compound	symmetry	system	theory	remark	result	experiment
Ac2FeN3	Immm, No. 71	O replacing N (next to 2 Fe), 1 out of 18	HSE06	-	calculated widest gap near the Fermi level 0.691 eV; calculated gap between filled and empty levels 0.000 eV	-
In2AlN3	P-3m1, No. 164	(10-10) face, 5.4 Å thick	PET-OMat-S (machine-learned potential)	-	surface energy 1.53 J/m2	-
Ni3Si2Ge2	Cm, No. 8	-	PBEsol	-	density of states within about 0.4 eV of the Fermi level 0.340 states/eV per atom; energy of mixing from Ni3Si4 and Ni3Ge4 in the R-3m structure 21.59 meV/atom	-
Ca2GeP2	Cmc2_1, No. 36	neutral antisite Ca on the Ge sublattice, vs. pure elements, 30 atoms/cell	SevenNet-l3i5 (machine-learned potential)	-	formation energy -0.71 eV	-
TiVRuSn	F-43m, No. 216	(110) face, 8.9 Å thick	r2SCAN	-	mean distance to the nearest neighbour 2.607 Å; distance between the film's outermost nuclei 7.221 Å; shortest distance between two atoms 2.480 Å	-
SbTeBr	C2/m, No. 12	neutral antisite Te on the Br sublattice, periodic cell with 36 atoms	rVV10	-	calculated widest gap near the Fermi level 0.608 eV; calculated gap between filled and empty levels 0.000 eV	-
ordered Sc0.5In0.5N	Pmc2_1, No. 26	-	r2SCAN	-	volume 15.0 Å³/atom	-
Ga3Al3PAs5	P1, No. 1	neutral antisite Ga on the Al sublattice (site 2 of 3), periodic cell with 24 atoms	r2SCAN	-	calculated widest gap near the Fermi level 1.590 eV; calculated gap between filled and empty levels 1.590 eV	-
Pd4Ni2Si5Ge3	Cm	-	r2SCAN	-	density of states within about 0.4 eV of the Fermi level 0.315 states/eV per atom	-
ZrSn2S5Se	Cm, No. 8	isolated sheet, 2 monolayers	r2SCAN	-	ionization potential 6.41 eV	-
rock salt TaC	-	(001) face, 11.1 Å thick	PBEsol	-	density of states within about 0.2 eV of the Fermi level 0.329 states/eV per atom	-
Pd2Cu7	P-31m	(0001) surface, 12.5 Å film	PBEsol	-	work function 4.90 eV	-
Ta2Si	Pnma, No. 62	neutral missing Ta atom (9-fold site), periodic cell with 24 atoms	r2SCAN	-	mean outward shift of the defect site's first shell of neighbours -0.046 Å; largest shift of a host atom 0.126 Å	-
TaTi2C3	P-3m1, No. 164	(11-20) face, 9.2 Å thick	optB88-vdW	-	work function 4.14 eV	-
CaPdO3	Cmcm, No. 63	neutral antisite Pd on the Ca sublattice, periodic cell with 30 atoms	r2SCAN	-	mean outward shift of the defect site's first shell of neighbours -0.005 Å; largest shift of a host atom 0.060 Å	-
SrInBF6	P1, No. 1	isolated sheet, 2 monolayers	HSE06	-	calculated band gap 2.81 eV	-
Ti3PtSi4	Pm	neutral Ti vacancy (site 2 of 3), 32-atom cell	r2SCAN	-	density of states within about 0.4 eV of the Fermi level 0.526 states/eV per atom	-
K4BeP2	R-3m, No. 166	-	HSE06	-	lattice constant a 5.579 Å; lattice constant c 25.17 Å; density 1.669 g/cm³; mean distance to the nearest neighbour 2.737 Å; shortest distance between two atoms 1.985 Å	a = 5.588, c = 25.132 Å (diffraction)
AuSn3Sb	P2_1/c, No. 14	(001) face, 17.8 Å thick	LDA	doubtful	density of states within about 0.2 eV of the Fermi level 0.462 states/eV per atom	-
Mg3ZnSi4N8	P1, No. 1	O replacing N (site 2 of 8), 6.25% O-doped	HSE06+D3(BJ)	-	calculated widest gap near the Fermi level 3.233 eV; calculated gap between filled and empty levels 0.784 eV; net spin moment of the cell 0.998 μB; largest spin moment on one atom 0.225 μB	-
L12 PtNi3	-	(311) face, 4.3 Å thick	PBEsol	-	work function 5.26 eV	-
CdAs2	I4_122, No. 98	In replacing As, 1 out of 16	HSE06	-	net spin moment of the cell 0.000 μB; largest spin moment on one atom 0.000 μB	-
majindeite (Mg2Mo3O8)	-	Ta replacing Mo, 1 out of 6	vdW-DF2	doubtful: a label or description may not fit the structure that was computed	density of states within about 0.4 eV of the Fermi level 0.158 states/eV per atom	-
Ni4Co2AuIn3	Pm, No. 6	-	r2SCAN	-	magnetic moment 0.49 μB/atom	-
Po2SO3	Pn-3m	-	r2SCAN	-	hole mass (harmonic mean over directions) 0.915 m_e	-
Hf6MnSn2	P-62m, No. 189	neutral missing Sn atom, periodic cell with 27 atoms	r2SCAN+rVV10+SOC	-	density of states within about 0.4 eV of the Fermi level 0.902 states/eV per atom	-
AuAg2	I4/mmm	Pt substituting for Ag, 1 in 18	HSE06	doubtful	substitution energy -0.19 eV	-
ScSbSe2Te	-	isolated sheet	PBEsol	doubtful	ionization potential 4.79 eV	-
GaGeO3	P-31m, No. 162	-	MS2	-	calculated widest gap near the Fermi level 2.636 eV; calculated gap between filled and empty levels 2.636 eV	-
ZrNi2Si2	I4/mmm, No. 139	(100) face, 9.3 Å thick	SevenNet-l3i5 (machine-learned potential)	-	surface energy 1.70 J/m2	-
CoNiSi	Pnma, No. 62	(110) face, 4.4 Å thick	PBEsol	-	density of states within about 0.2 eV of the Fermi level 1.028 states/eV per atom; spin polarisation near the Fermi level -34.79 %; largest spin moment on one atom 1.161 μB	-
cubic perovskite SrFeO3	Pm-3m, No. 221	-	HSE06	-	largest spin moment on one atom 3.629 μB	ordered moment = 2.7 μB (cubic perovskite, for Fe, spiral order, near-stoichiometric oxygen)